Computed values

With PBEsol, we obtain for niobium iron antimonide (NbFeSb) (space group No. 216) a bulk elastic modulus of 184 GPa.
With PBE, we obtain for Sn4GeSTe4 (space group R3m) (+3% biaxial strain in the (11-20) plane, other dimensions held) an electron effective mass m* of 0.40 m_0.
With r2SCAN, we obtain for a two-dimensional (2D) nanosheet of GeSb2STe3 (uniaxially strained in-plane by -1.5%, normal to a shortest lattice vector) (remark: doubtful) a distance from sulfur to the closest atom in its first coordination shell of 2.601 Å and a distance from sulfur to the furthest atom in its first coordination sphere of 2.747 Å.
With SevenNet-l3i5 (machine-learned potential), we obtain for wurtzite aluminum nitride an atomic volume of 10.6 Å^3/atom. When it is measured, the volume is 10.43 Å³/atom (diffraction).
Calculations on Heusler MnNi2Ge (space group No. 225) (pressurized to 10 GPa) with SCAN yield a DOS near EF (about ±0.2 eV) of 0.511 states/eV per atom, an average electron speed at the Fermi level of 5.194 10⁵ m/s, a near-EF spin polarization of -18.57 % and a largest local spin magnetic moment μ_spin of 3.703 Bohr magnetons.
Calculations on BaBiO2Cl (space group Cmcm) (+2% biaxial strain in the (001) plane) with LDA (remark: doubtful) yield a mh* (harmonic average over directions) of 2.769 m_0.
Calculations on ordered NiGe0.5Si0.5 (space group No. 31) (biaxial ε∥ = -1%, (010) plane) with optB88-vdW yield a DOS near EF (about ±0.2 eV) of 0.308 states/eV per atom.
Calculations on orthorhombic LaYO3 (space group Pnma) with PBE yield an atomic volume of 15.5 Å^3/atom.
Calculations on Ag3Bi2SbS6 (space group P-3m1) with PBEsol+D3 (remark: doubtful) yield a calculated minimum direct energy gap of 0.696 eV.
With PBE0@PBE, we obtain for MgGeO2 (space group No. 99) a calculated minimum direct energy gap of 3.457 eV.
With HSE06@PBE, we obtain for orthorhombic tridymite (silicon dioxide) (space group No. 20) (biaxial ε∥ = +2%, (001) plane) a calculated minimum direct energy gap of 7.332 eV. In experiments on unstrained SiO2 (P42/mnm), the optical gap is 8.75 eV (single crystal, 290 K, optical absorption threshold).
Calculations on Si2CGe (space group No. 115) with LDA yield a bulk elastic modulus of 130 GPa.
Calculations on Mg4SnSiO8 (space group No. 216) (-2.4% biaxial (001) strain at constant perpendicular cell length) with PBEsol yield a strain energy of 15.24 meV/atom and a half-trace of the in-plane stress tensor (compression negative) of -9.881 GPa.
Calculations on cobalt triantimonide (CoSb3) (space group No. 204) with r2SCAN yield a lattice parameter along the a axis of 9.051 Å, a mass per unit volume of 7.601 g/cc, an average nearest-neighbor distance of 2.525 Å, a distance from antimony to the closest atom in its first coordination shell of 2.525 Å and a distance from antimony to the furthest atom in its first coordination sphere of 2.525 Å. In the lab, it shows a = 9.035 Å (diffraction) and a density of 7.64 g/cm³ (skutterudite).
With PBE, we obtain for rock-salt CrN (space group Fm-3m) (remark: not the ground state) an elastic constant C12 of 119.5 GPa, an elastic constant C44 of 88.92 GPa, a largest local spin magnetic moment μ_spin of 2.168 Bohr magnetons, a Voigt-Reuss-Hill Poisson ratio ν_VRH of 0.285, a polycrystalline longitudinal sound velocity of 7.394 km/s and a polycrystalline transverse sound velocity of 4.056 km/s. Measurements on it find an ordered moment of 2.4 μB (for Cr, in the orthorhombic phase below the Néel point, by neutron diffraction). Measurements on CrN (Fm-3m) find a Poisson's ratio of 0.22 (film).
With CHGNet 0.3.0 (machine-learned potential), we obtain for wurtzite boron arsenide (biaxial ε∥ = -1%, (0001) plane) an atomic volume of 14.0 Å^3/atom. In experiments on unstrained BAs (F-43m), the volume is 13.63 Å³/atom (diffraction).
With PBE, we obtain for YInN2 (space group No. 8) an electron effective mass m* of 0.16 m_0.
Calculations on ordered Hf0.25Ti0.75O2 (space group No. 21) (biaxial ε∥ = +3%, (100) plane) with HSEsol yield a calculated minimum direct energy gap of 3.736 eV.
Calculations on YSc2N3 (space group Immm) with SevenNet-l3i5 (machine-learned potential) yield an arithmetic mean of the Voigt and Reuss shear moduli of 120.6 GPa, an E_Hill of 295.7 GPa, a Voigt-Reuss-Hill Poisson ratio ν_VRH of 0.226, a polycrystalline longitudinal sound velocity of 8.409 km/s, a polycrystalline transverse sound velocity of 5.006 km/s and a Debye characteristic temperature from elastic data of 707.2 K.
Calculations on zirconium orthosilicate (ZrSiO4) (space group No. 115) with MACE-MPA-0 (machine-learned potential) yield an atomic volume of 10.6 Å^3/atom. Experiment gives ZrSiO4 (I41/amd) a volume of 10.86 Å³/atom (diffraction).
With r2SCAN, we obtain for SrNb2C2 (space group No. 10) (biaxial ε∥ = +2%, (010) plane) a distance from carbon to the furthest atom in its first coordination sphere of 2.176 Å and an εzz (z normal to the (010) plane) of -1.246 %.
With LDA, we obtain for 2H-lead(II) iodide an atomic volume of 39.1 Å^3/atom. As measured, it has a volume of 41.79 Å³/atom (diffraction).
With PBE, we obtain for orthorhombic zinc germanium nitride (space group No. 33) an electron effective mass m* of 0.17 m_0.
Calculations on Ag2GaAlS4 (space group No. 82) with WC yield a mh* (harmonic average over directions) of 0.538 m_0.
Calculations on ZrNb7 (space group No. 10) with PBE yield a DOS near EF (about ±0.2 eV) of 1.544 states/eV per atom.
With CHGNet 0.3.0 (machine-learned potential), we obtain for a two-dimensional (2D) nanosheet of ordered Sb2Se1.5Te1.5 (ε_biax = +3% in plane) a strain energy of 3.326 meV/atom and an avg. in-plane σ2D (tension > 0) of 0.395 N/m.
With PBEsol, we obtain for SZO (SrZrO3) (space group No. 38) a calculated energy gap of 3.44 eV.
With B3LYP, we obtain for NiClI (space group R3m) a total magnetic moment per atom of 0.67 Bohr magnetons per atom.
With PBEsol, we obtain for SnSi2Ge3 (space group No. 21) (biaxial ε∥ = +1%, (001) plane) a distance from germanium to the furthest atom in its first coordination sphere of 2.602 Å and an εzz (z normal to the (001) plane) of -0.832 %.
Calculations on NaLiBi2O6 (space group No. 146) with MACE-MPA-0 (machine-learned potential) yield a wavenumber of the lowest-lying optical phonon at the Brillouin zone centre (negative if imaginary) of 118.7 cm-1.
Calculations on ordered W0.75Mo0.25S2 (space group No. 44) (+3% shear deformation between [001] and [010]) with GFN1-xTB (tight binding) yield a strain energy of 0.523 meV/atom and a shearing stress of 0.311 GPa.
Calculations on SrMn2As2 (space group No. 164) (biaxial ε∥ = +1%, (0001) plane) with PET-OMat-S (machine-learned potential) (remark: not the ground state) yield an atomic volume of 21.5 Å^3/atom.